Calculated properties

| Crystal | Space group | System | experiment | Method | Result |
|---|---|---|---|---|---|
| Ga2SeS | - | sheet | - | WC | formation energy -0.60 eV atom⁻¹ |
| HfZrTiN3 | P3m1, #156 | - | - | DFT-r2SCAN | a 3.158 Å; lattice parameter c 7.692 Å; D_calc 8.989 g/cc; nearest-neighbor distance averaged over all atoms 2.204 Å |
| CSi3 | P-4m2, #115 | +2.25% [100]/[001] shear strain | - | DFT-PBE | nearest-neighbor distance averaged over all atoms 2.060 Å; shortest Si nearest-neighbour distance 1.987 Å; longest center-to-vertex distance in the Si coordination polyhedron 2.295 Å |
| IrMoO5 | Amm2 | - | - | DFT-r2SCAN | density of states within about 0.2 eV of the Fermi energy 0.248 states/eV per atom |
| ScAlSi2O7 | C2 | -1.5% biaxial strain in the (100) plane | - | DFT-PBE | reciprocal of the direction-averaged inverse hole effective mass 2.286 m0; strain energy per atom 4.078 meV/atom; average in-plane stress (tensile positive) -3.780 GPa |
| Na4CaTe2Cl2 | I4/mmm, #139 | - | - | SevenNet-l3i5 (machine-learned potential) | volume per atom 28.4 A^3/atom |
| ordered In0.5Al0.5N | I-42d, #122 | biaxial ε_∥ = +3.6%, (001) plane | - | DFT-PBEsol | a 4.869 Å; lattice parameter c 8.765 Å; D_calc 5.429 g/cc; nearest-neighbor distance averaged over all atoms 1.981 Å; shortest Al nearest-neighbour distance 1.914 Å; longest center-to-vertex distance in the Al coordination polyhedron 1.914 Å |
| Sr4Co6SO16 | Fmm2, #42 | - | - | DFT-r2SCAN | largest on-site spin moment 2.850 μ_B |
| ordered CuS0.5Se0.5 | P3m1, #156 | under 10 GPa | - | PET-OMat-S (machine-learned potential) | volume per atom 16.7 A^3/atom |
| antifluorite potassium hexabromoplatinate(IV) | - | +3.6% [110]/[001] shear strain | - | TASK | electron effective mass 0.60 m0 |
| CaF2-type cobalt disilicide | - | under 6 GPa | CoSi2 (Fm-3m) at ambient pressure: melting point 1599 K | DFT-r2SCAN | density of states within about 0.2 eV of the Fermi energy 0.311 states/eV per atom; Fermi-surface average of v_F 8.032 10⁵ m/s; T_m 2014 K |
| TiZr2Al | R-3m, #166 | ε = +1.6% along [11-20], all other strain components zero | - | EAM (force field) | strain energy per atom 2.626 meV/atom; uniaxial stress (tension positive) 2.542 GPa |